First-principles data

Within RPA+ on HSE06's orbitals, a Schottky pair in BaO (rock-salt) (remark: not checked against measurements) is found to have a formation energy (far apart and fully charged) of 3.44 eV.
The point defect F$_\text{O}$ in C$_7$H$_7$LiO$_4$ (P2$_1$/c, monoclinic) (Wyck. 4e, frac. coords [0.07, 0.14, 0.79]) was studied in r2SCAN+rVV10 with HSE06 band edges, where its transition level above valence band (+1/-1) equals 2.67 eV and its transition level below conduction band (+1/-1) equals 1.60 eV.
cubic Laves phase ScIr$_2$ was studied in r2SCAN meta-GGA, where its volume equals 16.6 Å³/atom. In experiments on it, the volume is 16.53 Å³/atom (diffraction).
Within r2SCAN meta-GGA, the (0001) face of Y$_5$Ge$_3$O (P6$_3$/mcm, hexagonal) (terminated by Y$_2$O over Y$_3$Ge$_3$) is found to have a work function of 2.19 eV.
The point defect Pb$_\text{Tl}$ in Rb$_3$Tl$_2$I$_5$ (C2/m, monoclinic) was studied in r2SCAN+rVV10 with HSE06 band edges, where its transition level above valence band (+1/0) equals 2.88 eV, its transition level below conduction band (+1/0) equals 0.92 eV, its transition level above valence band (0/-1) equals 2.94 eV, its transition level below conduction band (0/-1) equals 0.86 eV, its transition level above valence band (-1/-2) equals 3.64 eV and its transition level below conduction band (-1/-2) equals 0.17 eV.
A random alloy of Ag0.75Cu1.25CdSiS4 (Pmn21) was studied in r2SCAN meta-GGA, where its mixing energy equals 9.8 meV/atom, its interaction parameter equals 0.166 eV per shared site, its density equals 4.41 g/cm³ and its volume above Vegard's law equals -0.2 %.
The (001) face of Sc$_3$SiS$_2$ (Immm, orthorhombic) (terminated by ScS over ScSi) was studied in r2SCAN meta-GGA, where its tensile surface stress averaged over directions equals 0.5 N/m.
Within r2SCAN meta-GGA, the (110) surface of Cd2GeSiP4 (I-4) (ending in P over CdSi, from the bulk band edges) is found to have an electron affinity of 3.89 eV.